First-principles data

| formula | space group | theory | result | measured |
|---|---|---|---|---|
| AlGa<sub>2</sub>NP<sub>2</sub> | I-4m2 | PET-OMAD-S (machine-learned potential) | elastic constant C<sub>44</sub> 66.02 GPa; Poisson's ratio (Voigt–Reuss–Hill average) 0.288; Vickers hardness H<sub>V</sub> from an empirical formula 7.672 GPa; longitudinal wave speed c<sub>L</sub> in a polycrystal 6.560 km s⁻¹; speed of sound (shear waves, polycrystal) 3.581 km s⁻¹; θ<sub>D</sub> from the mean sound velocity 463.0 K | - |
| akimotoite (magnesium metasilicate) | - | r²SCAN | elastic constant C<sub>44</sub> 111.7 GPa; Poisson's ratio (Voigt–Reuss–Hill average) 0.238; longitudinal wave speed c<sub>L</sub> in a polycrystal 10.21 km s⁻¹; speed of sound (shear waves, polycrystal) 5.987 km s⁻¹; θ<sub>D</sub> from the mean sound velocity 959.3 K | C44 106 GPa (ilmenite, single crystal), Poisson's ratio 0.24 (akimotoite), longitudinal speed of sound 10.1 km/s (akimotoite), transverse speed of sound 5.84 km/s (Brillouin scattering), Debye temperature 943 K (from elastic constants, from the density and sound velocities measured by Weidner and Ito) |